Q: What does SG4 give for In2AlGaP2Sb2 (Pm)?
A: The volume per atom is 27 A^3/atom.

Task: estimate the GAM result for In₂Al₅As₇ (R3m).
Answer: volume per atom 26 A^3/atom

Q: What does MACE-MPA-0 (machine-learned potential) give for YIr₂Sn (I4/mmm)?
A: The volume per atom is 18 A^3/atom.

Task: estimate the HSE06 hybrid DFT result for Ru₂Cu₂Co (Immm) (remark: doubtful: it relaxed to a cell whose proportions differ from the given one's by over 8%).
Answer: volume per atom 13 A^3/atom

Task: estimate the HSEsol result for Ti₂ZrVGe₂ (P4̄m2) (-1.5% biaxial strain in the (001) plane).
Answer: volume per atom 16 A^3/atom

Task: estimate the HSE06 hybrid DFT result for ScHfAl₄ (F4̄3m).
Answer: volume per atom 18 A^3/atom

Q: What does HSE06 hybrid DFT give for HfTaW₂C₄ (Cmmm)?
A: The volume per atom is 11 A^3/atom.

Q: What does r²SCAN+D3(BJ) give for ordered Ga₀.₅Al₀.₅Te₀.₁₂₅Se₀.₈₇₅ (P3m1)?
A: The volume per atom is 25 A^3/atom.

Q: What does AM05 give for TaNbWSi₆ (P2)?
A: The volume per atom is 14 A^3/atom.

Q: What does GGA-PBEsol give for ordered NaInSi₀.₅Ge₁.₅O₆ (P1)?
A: The volume per atom is 12 A^3/atom.

Q: What does DFT-LDA give for TiP-type HfP (P63/mmc)?
A: The volume per atom is 17 A^3/atom.

Measurements on IrSn (P63/mmc) find a volume of 19.05 Å³/atom (diffraction).
Task: estimate the LAK result for NiAs-type IrSn (P6₃/mmc).
Answer: volume per atom 20 A^3/atom

Q: What does DFT-LDA give for RbRhTe₂ (R3̄m)?
A: The volume per atom is 28 A^3/atom.

Task: estimate the TM result for ordered PtS₀.₅Se₀.₅ (P4̄m2).
Answer: volume per atom 20 A^3/atom

Task: estimate the MACE-MPA-0 (machine-learned potential) result for ZnAlInTiO6 (R3).
Answer: volume per atom 11 A^3/atom

Q: What does SOGGA give for LaC (I4̄3m)?
A: The volume per atom is 28 A^3/atom.

Q: What does HSE06 hybrid DFT give for CaGeSeO6 (P312)?
A: The volume per atom is 12 A^3/atom.

Q: What does HSE06 hybrid DFT give for LiBSe₂ (I4̄2d)?
A: The volume per atom is 18 A^3/atom.

Task: estimate the r2SCAN meta-GGA result for LaPtSiN (P4/nmm).
Answer: volume per atom 17 A^3/atom

When YbMg2Sb2 (P-3m1) is measured, the volume is 28.24 Å³/atom (diffraction).
Task: estimate the rVV10 result for YbMg₂Sb₂ (P3̄m1).
Answer: volume per atom 29 A^3/atom

Q: What does HSE06 hybrid DFT give for In3Ga4SbAs6 (Cm)?
A: The volume per atom is 26 A^3/atom.

Task: estimate the MS1 result for CaGa3 (Pm-3m).
Answer: volume per atom 20 A^3/atom

Task: estimate the DFT-LDA result for CsK2AsO4 (I-42m) (at 10 GPa).
Answer: volume per atom 16 A^3/atom

Q: What does B3LYP give for ordered TiPdGe₀.₅Si₀.₅ (R3m)?
A: The volume per atom is 17 A^3/atom.